DFT results

ZrFe3 (#166), (11-26) face by r2SCAN meta-GGA -> work function 4.0 eV
YBi(BO3)2 (#148), neutral v_O defect by r2SCAN meta-GGA -> change of the net moment by a vacancy 0.00 μB
Ru2RhGe3 (#19), (101) face by r2SCAN meta-GGA -> surface energy 1.6 J/m²
Sm5Ag11In4 (I4/m) by r2SCAN meta-GGA -> shear modulus 17 GPa, Young's modulus 47 GPa
Ac2Au (#62), (001) face by r2SCAN meta-GGA -> work function 2.6 eV
Sn8W8O33 (#1) by r2SCAN+U -> theoretical band gap 1.5 eV
Ba2NbSi2 (Ibam) by r2SCAN+rVV10 -> formation energy -0.4 eV per atom
Hf2Ta6N9 (#187) by r2SCAN meta-GGA -> density 12.57 g/cm³, cohesive energy 7.37 eV/atom, states at Fermi level 0.338 per eV per atom
Ba2PbCeO6 (#14) by r2SCAN meta-GGA -> density 7.25 g/cm³, energy above competing phases -11 meV/atom, cohesive energy 5.49 eV/atom
pyrochlore Y2Hf2O7 (Fd-3m) by HSE06 hybrid DFT -> theoretical band gap 4.8 eV
TbGa3 (#194) by r2SCAN meta-GGA -> volume 19 Å³ per atom [expt.: TbGa3 (Pm-3m): volume = 19.67 Å³/atom (diffraction)]
Ta3B4 (#71) by r2SCAN meta-GGA -> volume 10 Å³ per atom [expt.: volume = 10.30 Å³/atom (diffraction)]